Simulation summary

PBEsol run on Ta8Si3C [P422, #89] finished: density of states within about 0.4 eV of the Fermi level = 0.524 states/eV per atom
HSE06 run on AlIn2GaO4F4 [Cm, #8] (remark: doubtful) finished: hole mass (harmonic mean over directions) = 6.322 m_e
rVV10 run on Pt3S5O [R3, #146] (remark: doubtful) finished: mean electron effective mass = 0.36 electron masses
r2SCAN run on V3P [Pm-3n] finished: theoretical band gap = 0.00 eV
r²SCAN+D3(BJ) run on Hg2SeS [P1, #1] finished: mean distance from S to its 2 nearest neighbours = 2.394 Å
MACE-MPA-0 (machine-learned potential) run on Sr2AgSn3 intermetallic [Cm, #8] (remark: without LO-TO splitting) finished: highest zone-center phonon frequency = 125 cm⁻¹
r2SCAN run on CuAl2 intermetallic [Cmcm, #63] finished: density = 4.568 g/cm³, mean distance to the nearest neighbour = 2.669 Å, lattice constant a = 3.771 Å, lattice constant b = 11.65 Å, lattice constant c = 3.889 Å, mean distance from the Cu site to its 12 nearest neighbours = 2.716 Å [measured: CuAl2 (θ, tetragonal, I4/mcm): density 4.34 g/cm³]
SevenNet-l3i5 (machine-learned potential) run on Nb4C2PS [P-6m2, #187] (remark: without LO-TO splitting) finished: highest zone-center phonon frequency = 502 cm⁻¹
HSE06 run on Pt3Ni2Au intermetallic [P4/mmm, #123] finished: largest spin moment on one atom = 1.331 μB
WC run on Mg6Ga3Si2Ge [C2, #5] (remark: doubtful: it includes the strain energy of another functional's geometry) finished: energy of mixing from Mg2GaSi and Mg2GaGe in the Amm2 structure = 0.251 meV/atom
PET-OMat-S (machine-learned potential) run on K2SnMg2Te4 (potassium tin magnesium telluride) [C2/m, #12] finished: shear modulus (Hill average) = 9.50 GPa, Young's modulus (Hill average) = 24.26 GPa, Poisson's ratio (Hill average) = 0.277, longitudinal speed of sound in a polycrystal = 2.813 km/s, transverse speed of sound in a polycrystal = 1.561 km/s, elastic Debye temperature = 157.1 K
SevenNet-l3i5 (machine-learned potential) run on SrIr2P2 (strontium iridium phosphide) [P3221, #154] finished: formation energy = -0.91 eV per atom
r2SCAN run on Sc2FeCuCo4C2 [I4/mmm, #139], under 4 GPa pressure finished: density of states within about 0.2 eV of the Fermi level = 0.555 states/eV per atom
PBEsol run on BaZnO2 (barium zinc oxide) [Cmcm, #63], biaxially strained by +2% in the (010) plane finished: volume = 15.6 Å³ per atom [measured: unstrained BaZnO2 (P3121): volume 16.84 Å³/atom (diffraction)]
MACE-MPA-0 (machine-learned potential) run on Mg3AlGaO6 (magnesium aluminum gallium oxide) [R3m, #160] (remark: without LO-TO splitting) finished: highest zone-center phonon frequency = 648 cm⁻¹
PET-OMat-S (machine-learned potential) run on Ga2AlBP4 [R3m], -0.75% biaxial strain in the (11-20) plane finished: energy relative to the unstrained cell = 1.326 meV/atom, mean in-plane stress, positive in tension = -1.528 GPa
OFR2 run on Sr2AuAl7 intermetallic [P-4m2, #115] finished: density of states within about 0.2 eV of the Fermi level = 0.232 states/eV per atom
LDA run on TiSn3Te4S4 [P2/m, #10] (remark: doubtful: it includes the strain energy of another functional's geometry) finished: energy of mixing from TiSn3S8 and TiSn3Te8 in the P2/m structure = 26.61 meV/atom
PBEsol run on BaZn2GeGa [I4mm, #107] (remark: doubtful) finished: resistivity times mean free path, ρλ (mean over directions) = 17.39 10⁻¹⁶ Ω m², resistivity times mean free path, ρλ (in the basal plane) = 16.89 10⁻¹⁶ Ω m²
r2SCAN run on Sr3Ti2PbO9 (strontium titanium lead oxide) [P-3m1, #164] (remark: doubtful) finished: hole mass (harmonic mean over directions) = 1.174 m_e
PBEsol run on Sr2Hf3S8 (strontium hafnium sulfide) [C2/m, #12], under 6 GPa pressure finished: lowest optical phonon at the zone centre (negative if imaginary) = 58.80 cm⁻¹, mean electronic relative permittivity = 7.433, long-wavelength refractive index (mean over directions) = 2.726
WC run on MgRhCu2 [P4/mmm] finished: density of states within about 0.2 eV of the Fermi level = 0.545 states/eV per atom, mean Fermi velocity = 4.563 10⁵ m/s
PBEsol run on BaSrS2O6 [R-3] finished: volume = 16.8 Å³ per atom
HSE06 run on Ge3Sn [P-3m1] (remark: doubtful: it includes the strain energy of another functional's geometry) finished: formation energy = 0.06 eV per atom
PBEsol run on LiNaSO4 [I-4, #82] finished: formation energy = -1.93 eV per atom
HSE06 run on delafossite AgAlO2 [R-3m, #166], under 3 GPa pressure finished: theoretical smallest direct gap = 4.173 eV
SOGGA run on LuAgO (lutetium silver oxide) [P4/nmm, #129] finished: formation energy = -1.97 eV per atom
r2SCAN run on Sr4Mn4Sn3Ge (strontium manganese tin germanide) [I4mm, #107] (remark: not the ground state) finished: net magnetic moment = 1.49 μB per atom
HSEsol run on MnCo intermetallic [Pmma, #51], biaxially strained by -0.5% in the (001) plane (remark: without LO-TO splitting) finished: highest zone-center phonon frequency = 345 cm⁻¹
PBEsol run on Co4Ni4AsP3 [I4mm, #107], under 10 GPa pressure finished: volume = 10.7 Å³ per atom
SCAN+rVV10 run on Cs2Rb2CdP2 (cesium rubidium cadmium phosphide) [R-3m, #166] finished: mean electron effective mass = 0.30 electron masses
r2SCAN run on Ba2LaNbO6 (barium lanthanum niobium oxide) [R-3, #148] finished: static dielectric constant = 60.1 [measured: BaLa0.5Nb0.5O3 (alloy): static permittivity 45 (ceramic, microwave frequency)]